Compound	Space group	System	Method	Remark	Result	expt.
Cu3Sn	P63/mmc, No. 194	substitutional antimony on the tin site, site fraction 1/6	DFT (LDA)	doubtful: it includes the strain energy of another functional's geometry	energy of substitution 0.21 eV	-
SnPb2SiCGe3	Amm2, No. 38	-	DFT (PBEsol)	-	volume 24.5 Å^3/atom	-
ordered Hf0.5Zr0.5O2	P21, No. 4	(0 0 1) face, slab thickness = 10.5 Å	AM05	-	E_vac − E_VBM 3.50 eV	-
Rb3InS3	C2/m, No. 12	-	DFT (PBEsol)	-	theoretical maximum gap around the Fermi energy 2.328 eV; theoretical HOMO-LUMO energy gap ΔEHL 2.328 eV	-
Fe6Co4NiPd	I4/mmm, No. 139	-	PET-OMat-S (machine-learned potential)	-	ΔEf -0.01 eV/atom	-
Ti2AgAl5	P2	-	DFT (r2SCAN)	-	electronic density of states near the Fermi level (within about 0.4 eV) 0.612 states/eV per atom	-
ordered AlSe0.5S0.5	R3m, No. 160	freestanding sheet, 2 ML	PBE+D3(BJ)	-	⟨dNN⟩ 2.383 Å; thickness between the outermost atoms 12.82 Å; mean interlayer spacing ⟨d⟩ 8.003 Å	-
YPd2Sb2	P4/nmm, No. 129	(1 0 0) face, slab thickness = 6.7 Å	r2SCAN+rVV10	-	electronic density of states near the Fermi level (within about 0.2 eV) 0.360 states/eV per atom	-
TiVSi4	P2/c, No. 13	-	rev-vdW-DF2	doubtful: it includes the strain energy of another functional's geometry	ΔEf -0.49 eV/atom	-
AuTlSe2	I-4m2, No. 119	(1 0 0) face, slab thickness = 3.7 Å	r2SCAN+rVV10	doubtful: it includes the strain energy of another functional's geometry	surface energy 0.35 J m-2	-
ordered In0.5Ga0.5N	R3m, No. 160	(11-20) face, slab thickness = 8.5 Å	PW91	doubtful: it includes the strain energy of another functional's geometry	surface energy 1.31 J m-2	-
WMo3S3Te5	P1, No. 1	substitutional fluorine on the sulfur site (site 3 of 3), site fraction 1/6	r2SCAN+rVV10	-	total spin magnetic moment of the cell 1 Bohr magnetons; highest spin moment of any atom 0.666 Bohr magnetons	-
Ca2SnHfO6	P4mm, No. 99	-	DFT (r2SCAN)	-	theoretical energy band gap 4.03 eV	-
SrMg2N2	P-3m1, No. 164	(11-20) face, slab thickness = 7.3 Å	hybrid DFT (HSE06)	-	EA 2.40 eV	-
Sc2InGaO6	R3, No. 146	-	MACE-MPA-0 (machine-learned potential)	-	polycrystalline transverse sound velocity 3.734 km s⁻¹; θD from elastic constants 545.9 K	-
ζ-Nb4C3	-	(11-20) face, slab thickness = 7.8 Å	DFT (PBEsol)	-	⟨dNN⟩ 2.096 Å; slab thickness between the outermost nuclei 6.277 Å; minimum atomic pair distance r_min 2.032 Å	-
stishovite (SiO2)	P42/mnm	(110) surface, 14.8 Å film	DFT (PBEsol)	-	⟨dNN⟩ 1.743 Å; slab thickness between the outermost nuclei 14.27 Å; minimum atomic pair distance r_min 1.675 Å	-
PdNb2S3Se3	Cm, No. 8	freestanding sheet, 1-layer slab	rev-vdW-DF2	-	ΔEf -0.78 eV/atom	-
lautite (CuAsS)	-	-	DFT (PBE)	-	length of lattice vector a 11.43 Å; lattice parameter b 3.830 Å; cell parameter along the c axis 5.471 Å; mass density 4.729 g cm⁻³; ⟨dNN⟩ 2.299 Å; minimum atomic pair distance r_min 2.298 Å	a = 11.347, b = 3.753, c = 5.453 Å (298 K, diffraction, on the paper's own axes); CuAsS (lautite, Pna21): density = 4.9 g/cm³ (measured)
half-Heusler ScNiSb	F-43m	-	DFT (PBEsol)	-	length of lattice vector a 6.031 Å	a = 6.07 Å (X-ray diffraction)
ordered GaTe0.5Se0.5	P-3m1, No. 164	freestanding sheet, 1-layer slab	PBE+D3	-	theoretical energy band gap 1.43 eV	GaTe0.5Se0.5 (alloy, monoclinic, C2/m): band gap = 1.8 eV (nanostructure, photoluminescence)
Janus SnSSe	P3m1	-	MACE-MPA-0+D3(BJ) (machine-learned potential)	-	volume 24.0 Å^3/atom	-
cubic columbium carbide	-	-	DFT (PBEsol)	-	electronic density of states near the Fermi level (within about 0.2 eV) 0.360 states/eV per atom; average vF 8.202 10⁵ m/s	-
α-gallium sesquioxide	R-3c, No. 167	-	DFT (PBE)	-	volume 10.1 Å^3/atom	Ga2O3 (C2/m): volume = 10.44 Å³/atom (273 K, diffraction)
arsenious sulfide	-	neutral vacancy on the arsenic sublattice (site 3 of 4) in a sheet, 20-atom supercell, S-rich conditions	DFT (r2SCAN)	doubtful: it includes the strain energy of another functional's geometry	formation enthalpy 1.27 eV	-
rock-salt rubidium chloride	Fm-3m, No. 225	(0 0 1) face, slab thickness = 19.6 Å	DFT (LDA)	-	E_vac − E_VBM 6.22 eV	-
Al2GaAs3	Imm2, No. 44	-	DFT (r2SCAN)	-	ΔEf -0.57 eV/atom	-
GaAl3O6	Pm	neutral H interstitial, 30-atom cell, from the pure elements	PET-OMat-S (machine-learned potential)	-	formation enthalpy 1.75 eV	-
1T-stannic selenide	P-3m1, No. 164	freestanding sheet, 3 ML	PBE+D3(BJ)	-	theoretical minimum direct band gap 0.920 eV	bulk SnSe2 (CdI2 type, P-3m1): smallest direct gap = 1.97 eV (single crystal, 77 K, allowed direct transitions, optical absorption edge)
monoclinic NbTe2	C2/m	neutral Te vacancy (site 2 of 3), 27-atom cell	DFT (PBE)	-	electronic density of states near the Fermi level (within about 0.4 eV) 0.463 states/eV per atom	-
NiFe	R-3m, No. 166	-	DFT (PBEsol)	-	length of lattice vector a 2.472 Å; cell parameter along the c axis 12.21 Å	-
SiGeO4	P-4m2	-	rev-vdW-DF2	-	theoretical energy band gap 2.83 eV	-